Computed values

formula	space group	theory	computed minimum direct band gap [eV]	experimental value
Ba₂GeO₄	I4/mmm	r2SCAN	3.515	-
wurtzite BeO	P63mc	PBEsol	7.508	band gap 10.6 eV (wurtzite)